Calculated properties

crystal & space group & case & experimental value & method & remark & result \\
\hline
SnSi5C6 & P-4m2 & - & - & PET-OMat-S (machine-learned potential) & - & elastic stiffness coefficient c$_{44}$ 187.7 GPa; Poisson's ratio ν$_H$ in the Hill approximation 0.177; hardness (Vickers, empirical estimate) 23.51 GPa; polycrystalline P-wave velocity 9.904 km s⁻¹; S-wave velocity of the polycrystalline material 6.206 km s⁻¹; θ$_D$^el 905.8 K \\
HfPt$_2$S$_5$Se & P3m1 & - & - & LDA & - & electron effective mass m* 0.44 m₀ \\
Ti3Mo2WGe2Si & Amm2 & - & - & TPSS & - & formation energy -0.52 eV per atom \\
MoSe$_3$ (molybdenum triselenide) & P2$_1$/c & - & - & PBEsol & - & average Se-site bond length (first coordination sphere) 2.456 Å \\
CdZn$_5$SSe$_5$ & Pm & - & - & r2SCAN & - & harmonic average of the effective mass of holes over crystal directions 0.325 m₀ \\
BaSr3SbBr5 & Imm2 & - & - & PET-OMat-S+D3(BJ) (machine-learned potential) & - & formation energy -2.11 eV per atom \\
Pt2Pd3 & I4/mmm & +1% biaxial strain in the (110) plane & - & HSE06 & - & calculated E$_{gap}$ 0.00 eV \\
LaYSn$_2$ & Amm2 & - & - & PBEsol & - & lowest optical-branch frequency at the BZ center (negative for an imaginary mode) 73.78 cm⁻¹; e-ph coupling constant 0.313; average distance an electron travels between collisions at 300 K 5.823 nm \\
BiSO & I4/mmm & - & - & PBEsol & - & shear modulus (VRH average) 21.27 GPa; aggregate Young's modulus Y (VRH) 58.63 GPa; elastic stiffness coefficient c$_{11}$ 146.9 GPa; elastic stiffness coefficient c$_{12}$ 86.82 GPa; elastic stiffness coefficient c$_{13}$ 39.68 GPa \\
2H delafossite YCuO$_2$ & - & +0.8% [0001] uniaxial strain & - & MS-B86bl & - & atomic volume 15.7 Å³ per atom \\
TiAsPO$_6$F$_2$ & P3m1 & - & - & HLE17 & doubtful & electron effective mass m* 1.48 m₀ \\
LiSrSb & P4/nmm & - & - & PET-OMat-S (machine-learned potential) & - & shear modulus (VRH average) 24.39 GPa; aggregate Young's modulus Y (VRH) 58.61 GPa; elastic stiffness coefficient c$_{11}$ 71.84 GPa; elastic stiffness coefficient c$_{12}$ 12.19 GPa; elastic stiffness coefficient c$_{13}$ 21.06 GPa; elastic stiffness coefficient c$_{33}$ 45.50 GPa \\
Pt$_2$NiPdSi$_2$ & P-4m2 & - & - & PET-OMat-S (machine-learned potential) & - & maximum zone-centre vibrational frequency of the computational cell 451.0 cm⁻¹; enthalpy of mixing ΔH$_{mix}$ from the P4/nmm end members PtNiSi and PtPdSi 16.13 meV/atom \\
SrSnS$_3$ & Pnma & - & - & HSE06 & - & calculated E$_{gap}$ 1.51 eV \\
SrPt$_4$Ag & F-43m & keeping the CaPt$_4$Ag lattice & - & PBEsol & - & bulk resistivity at room temperature 26.5 micro-ohm cm \\
WRh3 & P63/mmc & - & volume 14.00 Å³/atom (diffraction) & HSE06 & - & atomic volume 13.8 Å³ per atom \\